First-principles data

CuBa2Se3 [P-6, #174] | DFT-PBE | lattice parameter a: 7.562 Å | c: 4.894 Å | crystal density: 3.940 g/cm³ | mean nearest-neighbour distance: 2.633 Å
Cu2Co2AsSb [P4mm] | DFT-PBE | magnetic moment: 0.08 Bohr magnetons per atom
Ta6AuCu [Pm-3] | EAM (force field) | lowest zone-centre optic mode frequency (negative when imaginary): 56.98 cm-1
Co4GeSi3 [R3], at 4 GPa | DFT (LDA) | cell volume per atom: 10.5 Å³/atom
W2InCuO8 [P2, #3] | SevenNet-0 (machine-learned potential) | cell volume per atom: 12.2 Å³/atom [expt.: W2InCuO8 (C2/c): volume = 11.68 Å³/atom (diffraction)]
PtFe7 [Im-3m, #229] | MACE-MPA-0 (machine-learned potential) | VRH shear modulus G: 80.35 GPa | E_Hill: 213.6 GPa | elastic constant C11: 259.9 GPa | elastic constant C12: 182.7 GPa | elastic constant C44: 130.7 GPa | Poisson's ratio (Hill): 0.329
WIn6O12 [R-3, #148], +4.5% biaxial strain parallel to (0001), zero out-of-plane strain | DFT-PBEsol | mean nearest-neighbour distance: 2.078 Å | minimum first-shell coordination distance d_min of W: 1.951 Å | d_max from W to its first coordination shell: 1.951 Å
ScGaN2 [R-3m], +1.5% uniaxial strain along [11-20] | SevenNet-l3i5 (machine-learned potential) | cell volume per atom: 10.8 Å³/atom
Zr2MoRu3Si3 [Amm2], +1% uniaxial strain along [100] | DFT-r2SCAN | lattice parameter a: 3.758 Å | b lattice parameter: 10.93 Å | c: 6.676 Å | crystal density: 8.062 g/cm³ | mean nearest-neighbour distance: 2.528 Å | minimum first-shell coordination distance d_min of Si: 2.401 Å
PbO (lead monoxide) [Pmn2_1, #31], -0.8% biaxial strain parallel to (010) | rev-vdW-DF2 | cell volume per atom: 18.9 Å³/atom [expt.: unstrained PbO (P4/nmm): volume = 19.64 Å³/atom (diffraction)]
Cu3Co5Fe2 [P3m1, #156], cell parameters taken from Fe2Co5Pd3 | DFT-PBEsol | mean nearest-neighbour distance: 2.512 Å | mean bond length between the Cu site and its 12 nearest neighbours: 2.598 Å
MoNbS2Se2 [R3m, #160] | PBE+D3(BJ) | heat of formation: -0.91 eV per atom
AlCu2Ni [Cmmm, #65], +3% biaxial strain parallel to (010) | PET-OMat-S (machine-learned potential) | cell volume per atom: 12.1 Å³/atom
ZnMgCl4 [P-4m2, #115] | PET-MAD-S 1.6+D3(BJ) (machine-learned potential) (remark: without LO-TO splitting) | top zone-centre optical mode: 412 cm-1
ZnMg3O4 [P-43m, #215], -1% biaxial strain parallel to (001) | DFT-PBE | lowest zone-centre optic mode frequency (negative when imaginary): 176.5 cm-1 | ε∞ (isotropic average): 3.350 | direction-averaged n(0): 1.830 | double refraction (ne − no): -0.003
BeZnS2 [R3m], +3% biaxial strain in the (0001) plane, other dimensions held | DFT-PBEsol | hole conductivity effective mass (directional harmonic mean): 0.483 m_e | strain energy: 17.81 meV atom⁻¹ | average in-plane normal stress (+ tensile, − compressive): 5.363 GPa